Simulation summary

A (110)-oriented surface of Hf2TcRu intermetallic [Fm-3m] was studied in the study of adsorption in HSE06 (starting from r2SCAN's structures), where its HSE06 ΔE_ads(H) equals -1.329 eV. A (01-13)-oriented surface of lithium barium telluride Li2BaTe2 [P-3m1] was studied in DFT (r2SCAN), where its surface energy γ equals 0.32 J/m^2. ordered Mg0.125Zn1.875TaN3 [P1] was studied in r2SCANh, where its volume equals 12.6 Å³ per atom. Within DFT (r2SCAN), U3Co4Ge7 [I4/mmm] is found to have a mass density of 10.32 g cm⁻³, a signed distance to the hull of all other phases (positive above) of 21 meV/atom, an atomization energy per atom of 4.83 eV/atom and a DOS at the Fermi level of 0.72 per eV per atom. Within r2SCAN+D4, the bismuth telluride Bi8Te3 [R-3m] is found to have a volume of 35.4 Å³ per atom. Within r2SCANh, Mg16HfGe8Si7N32 [Cm] is found to have a volume of 11.2 Å³ per atom. SiTe [R3m] was studied in HSE06 with spin-orbit coupling where it matters, averaged at 300 K, over all directions, where its HSE06 mean hole effective mass m_h* equals 0.11 m0. Within mBJ, the bismuth indium oxide BiInO4 [Cmmm] is found to have a mBJ-calculated energy gap E_g of 1.00 eV. Ta2PtSe7 [C2/m] was studied in r2SCAN+D4, where its energy barrier for interlayer sliding equals 2.85 meV/Å^2 and its barrier height for layer gliding (at the higher-barrier gap where there are two) equals 2.85 meV/Å^2. Within r2SCAN+rVV10, Cu2BeGeTe4 [I-42m] is found to have a mass density of 5.90 g cm⁻³, a signed distance to the hull of all other phases (positive above) of 32 meV/atom and an atomization energy per atom of 3.45 eV/atom. Within HSE06+D3, Sn2Sb2Se5 [P-3m1] is found to have a net magnetic moment μ of 0.00 μ_B/atom. Within r2SCAN+rVV10, Hg2GeTe4 [I-4] is found to have a calculated minimum direct band gap of 0.43 eV. In the lab, it shows a band gap of 0.4 eV (polycrystal, Goldsmid-Sharp estimate from the measured Seebeck maximum). Zr2CN [R-3m] (pH: 1) was studied in a Pourbaix diagram (r2SCAN, with tabulated energies of ions and oxides), where its energy above the Pourbaix hull at pH = 1 and E = 0.3 V equals 2.37 eV/atom, its proportion of atoms other than O and H forming aqueous or gaseous species at 0.3 V and pH 1 equals 50 % and its volume ratio of oxygen-containing solid products to the parent phase at pH 1 and 0.3 V equals 1.4. Within r2SCAN+rVV10, the (041) P4Se4 surface [P21/c] is found to have a surface energy γ of 0.18 J/m^2. LiNbO3-type ZnTiO3 [R3c] was studied in DFT (r2SCAN), where its net magnetic moment μ equals 0.00 μ_B/atom. Within DFT (r2SCAN), CdSO3 [P21/c] is found to have a volume of 13.9 Å³ per atom. Ga2GeO5 [Cmcm] (temperature: 300, carriers: electrons, doping: 19) was studied in DFT (r2SCAN), where its AMSET peak σS² along the most favourable axis divided by σS² along the least favourable axis at equal n-type doping and 300 K equals 1.0, its peak dimensionless figure of merit for electron carriers at room temperature with an assumed phonon thermal conductivity κ_ph equals 0.08, its electron DP constant equals 10.2 eV, its electronic relative permittivity ε_el provided to AMSET equals 3.7, its total (electronic + ionic) dielectric constant passed to AMSET equals 18.6 and its effective polar-optical-phonon (POP) energy equals 63 meV. D022 NbAl3 was studied in DFT (r2SCAN), where its lowest formation energy of an A_B + B_A antisite defect pair equals 4.22 eV. the (101) Sc3AsTe surface [P21/m] was studied in r2SCAN+rVV10, where its electron work function equals 3.19 eV. SrTaO2N [P4/mmm] was studied in r2SCAN+rVV10, where its volume equals 13.1 Å³ per atom. Within DFT (r2SCAN), the (110) surface of Li2HgHfF8 [I-4] is found to have an ionization energy of 8.80 eV. ZrTi2O6 [P-31m] was studied in DFT (r2SCAN), where its shear modulus of elasticity equals 112 GPa and its Young's modulus equals 289 GPa. the neodymium palladium oxide Nd4PdO7 [P-1] was studied in DFT (r2SCAN), where its E_f equals -3.16 eV/atom. Within r2SCAN+rVV10, a (210)-oriented surface of Ta8Zn intermetallic [I4/mmm] is found to have an electron work function of 4.10 eV.